First-principles data

Formula & Space group & Case & Method & Remark & Result & lab value \\
\hline
tetragonal CuAlSnSe₄ & I4̄, no. 82 & biaxial ε_∥ = +1%, (001) plane & r2SCAN meta-GGA & - & lowest zone-center optical phonon frequency (negative if imaginary) 66.54 cm⁻¹ & - \\
rhombohedral LaH₂Br & R3̄m, no. 166 & - & PET-MAD-S 1.6+D3(BJ) (machine-learned potential) & - & volume per atom 18.5 Å³ per atom & - \\
tetragonal Ca₄BiTe₂Br & I4/mmm, no. 139 & at p = 1 GPa & DFT-LDA & - & volume per atom 29.0 Å³ per atom & - \\
trigonal Sc₃C₂ & P3̄m1, no. 164 & - & rev-vdW-DF2 & - & lowest zone-center optical phonon frequency (negative if imaginary) 132.5 cm⁻¹ & - \\
Cr3Si-type Mo₃Sn & - & - & WC & - & DOS near E_F (about ±0.2 eV) 0.595 states/eV per atom & - \\
Zr2Ga & I4/mcm & - & r2SCAN meta-GGA & - & formation enthalpy -0.54 eV atom⁻¹ & formation enthalpy = -160 kJ/mol (give or take 0.022, by direct synthesis calorimetry) \\
rhombohedral TaV₂C₂ & R3̄m, no. 166 & lattice parameters set to HfV₂C₂ values & r2SCAN meta-GGA & - & mean nearest-neighbour distance 2.083 Å; mean distance between the tantalum site and the 6 closest atoms 2.243 Å & - \\
HgCd3S3Se & R3m & - & BEEF-vdW & - & polycrystalline shear modulus in the Voigt-Reuss-Hill approximation 14.53 GPa; E_Hill 39.44 GPa; elastic stiffness coefficient c11 70.37 GPa; elastic stiffness coefficient c12 36.23 GPa; elastic stiffness coefficient c13 31.77 GPa & - \\
tetragonal Sc₂RuNi & P4/mmm, no. 123 & at p = 10 GPa & r2SCAN meta-GGA & - & cell length a 3.134 Å; cell parameter along the c axis 6.084 Å; density 6.940 g/cm3; mean nearest-neighbour distance 2.687 Å; d_min(Ni–first shell) 2.686 Å; longest Ni–neighbour distance in the first coordination sphere 2.686 Å & - \\
YAg3Ge & P4mm & - & DFT (PBEsol) & - & ρλ figure of merit for basal-plane transport 14.57 10⁻¹⁶ Ω m²; ρλ along the c-axis 12.14 10⁻¹⁶ Ω m²; Poisson's ratio (Hill) 0.380 & - \\
2H-ScCuO2 & P63/mmc & +1% uniaxial strain along [0001] & r2SCAN meta-GGA & without LO-TO splitting & highest Γ-point phonon frequency 730 cm⁻¹ & - \\
hexagonal vanadium disilicide & - & biaxial ε_∥ = +2%, (112̄0) plane & DFT (PBEsol) & without LO-TO splitting & highest Γ-point phonon frequency 398 cm⁻¹ & - \\